Ga4NPAs2 (I-4) was studied in HSE06@PBE, where its calculated direct band gap equals 1.182 eV.
Within PBE+D3, sphalerite-type CdTe is found to have an arithmetic mean of the Voigt and Reuss shear moduli of 10.05 GPa, an isotropic Young's modulus in the Voigt–Reuss–Hill (VRH) scheme of 27.36 GPa, an elastic stiffness constant C44 of 14.71 GPa, a vt (polycrystal) of 1.334 km s⁻¹ and a θD from elastic constants of 136.4 K. In experiments on it, the shear modulus is 13.9 GPa (polycrystal), the Young's modulus is 36.5 GPa, the C44 is 20.61 GPa (zinc blende, 77 K), the transverse speed of sound is 1.7 km/s (zincblende, 300 K) and the Debye temperature is 160 K (calorimetric, limit T to 0 K).
Within PBE, K3TaNb2O9 (Cm) is found to have a calculated direct band gap of 2.319 eV.
CdInAlO4 (R3m) was studied in MACE-MPA-0 (machine-learned potential), where its incompressibility equals 144 GPa.
Within PBE, pyrochlore AgTaO3 (-2.4% (110) biaxial strain) is found to have a volume per atom of 14.2 Å³ per atom. Experimentally, unstrained AgTaO3 (R3c) has a volume of 12.10 Å³/atom (diffraction).
InAlO3 (Cm) (biaxially strained by -3% in the (001) plane, cell otherwise fixed) was studied in LDA, where its total energy per atom referenced to zero strain equals 15.95 meV per atom and its mean in-plane stress σ∥ (positive = tensile) equals -7.245 GPa.
Ba2HfRuO6 (P4/mmm) (-1.6% (001) biaxial strain) was studied in r2SCAN (remark: not the ground state), where its magnetic moment equals 0.20 Bohr magnetons per atom.
Within HSE06@PBE, a freestanding sheet of GeSe (in-plane uniaxial ε = +1.6%, ⊥ shortest lattice translation) is found to have a calculated band-gap energy of 2.89 eV.
HfTiN2 (P3m1) (uniaxial strain ∥ [1-100]: +0.5%) was studied in MACE-MPA-0 (machine-learned potential), where its volume per atom equals 10.7 Å³ per atom.
Within PBE, MnPO4 (Cmcm) (biaxially strained by +2% in the (001) plane, cell otherwise fixed) is found to have a magnetic moment of 0.67 Bohr magnetons per atom.
GaAlN2 (P3m1) (biaxially strained by +1.6% in the (0001) plane, cell otherwise fixed) was studied in r2SCAN, where its directional harmonic mean hole mass ⟨1/mh*⟩⁻¹ equals 0.706 m_0, its total energy per atom referenced to zero strain equals 8.530 meV per atom and its mean in-plane stress σ∥ (positive = tensile) equals 7.819 GPa.
Within HSE06@PBE, Zr3SiO8 (Amm2) is found to have a calculated band-gap energy of 5.31 eV.
willemite-II Si3N4 (I-43d) was studied in PBEsol, where its volume per atom equals 9.6 Å³ per atom. Experiment gives Si3N4 (P63/m) a volume of 10.39 Å³/atom (200 K, diffraction).
Within HSE06@PBE, Ga4AlP5 (Imm2) (-3.6% biaxial strain in the (001) plane, other dimensions held) is found to have a calculated band-gap energy of 2.02 eV.
Within PET-OMat-S (machine-learned potential), HfTi3Si3Ge (Pm) is found to have an incompressibility of 142 GPa.
α-Ta2C (P-3m1) (+1.2% biaxial strain in the (0001) plane) was studied in LDA (remark: without LO-TO splitting), where its highest phonon wavenumber at q = 0 (without LO–TO splitting) equals 668 1/cm.
Within LDA (VWN), orthorhombic CoTe2 (Pnnm) is found to have a N(EF) of 0.976 states/eV per atom.
Within LDA, GaAlAs2 (Cm) (uniaxial strain ∥ [100]: -0.8%) is found to have an electron effective mass of 0.06 m_0.
Within PBEsol, CsCl-type SiRu (Pm-3m) (on the lattice of AlRu) is found to have a mean nearest-neighbour (NN) spacing of 2.581 angstrom and a mean distance between the silicon site and the 8 closest atoms of 2.581 angstrom.
Ba2ZnSb2 (Ibam) was studied in HSE06@PBE, where its calculated band-gap energy equals 0.76 eV.
InGa2P3 (R3) was studied in PBEsol, where its calculated band-gap energy equals 0.89 eV.
Within LDA, m-Ni4B3 (-2% (001) biaxial strain) is found to have a cell length a of 6.136 angstrom, a cell length b of 4.693 angstrom, a c-axis lattice parameter of 7.849 angstrom, a mass per unit volume of 8.013 g/cm^3, a mean nearest-neighbour (NN) spacing of 1.948 angstrom and a shortest Ni nearest-neighbour distance of 2.019 angstrom. As measured, Ni4B3 (C2/c) has a = 6.428, b = 4.88, c = 7.819 Å (crystal structure refinement, on the paper's own axes). As measured, unstrained Ni4B3 (monoclinic, C2/c) has a density of 7.43 g/cm³ (theoretical density from lattice).
Cd4S3Se (P3m1) (at a pressure of 4 GPa) was studied in PET-OMat-S (machine-learned potential), where its volume per atom equals 25.3 Å³ per atom.
Within SevenNet-l3i5 (machine-learned potential), Sr2HfSnO6 (I4/m) (uniaxial strain ∥ [110]: -2%) is found to have a total energy per atom referenced to zero strain of 4.094 meV per atom and a uniaxial normal stress (compression negative) of -4.805 GPa.
Within HSE06, 3C-SiC (F-43m) (+1% (111) biaxial strain) is found to have a calculated direct band gap of 5.656 eV. As measured, unstrained SiC (cubic, F-43m) has a smallest direct gap of 6.0 eV (300 K).
Within PBE, PtNiGe (Pm) (-1.6% biaxial strain in the (010) plane) is found to have a density of states N(E) averaged over approximately EF ± 0.4 eV of 0.318 states/eV per atom, a total energy per atom referenced to zero strain of 2.350 meV per atom and a mean in-plane stress σ∥ (positive = tensile) of -1.683 GPa.
Within r²SCAN+rVV10, AgCrS2 (R3m) (-2% uniaxial strain along [0001]) is found to have a magnetic moment of 0.75 Bohr magnetons per atom.
Within PBE, BaMgMnSn2 (P4/nmm) is found to have an enthalpy of formation of -0.31 eV atom⁻¹.
wurtzite ZnSe (P63mc) (+1% (0001) biaxial strain) was studied in HSE06@PBE, where its calculated direct band gap equals 2.395 eV. Experimentally, unstrained ZnSe (wurtzite, P63mc) has a band gap of 2.8 eV.
Within r2SCAN, B2 RuAl (+1.2% (001) biaxial strain) is found to have a mass per unit volume of 7.913 g/cm^3, a mean nearest-neighbour (NN) spacing of 2.594 angstrom, a shortest Ru nearest-neighbour distance of 2.594 angstrom, a longest Ru bond length in the first coordination shell of 2.594 angstrom and a relative change in the (001) interplanar spacing of -1.049 %. Experimentally, unstrained RuAl (B2, Pm-3m) has a density of 7.95 g/cm³.
PbBeSSe (P63mc) was studied in HSE06@PBE, where its calculated band-gap energy equals 0.78 eV.
Cd2SeTe (P3m1) (-1.5% (0001) biaxial strain) was studied in PBEsol, where its total energy per atom referenced to zero strain equals 3.649 meV per atom and its mean in-plane stress σ∥ (positive = tensile) equals -1.201 GPa.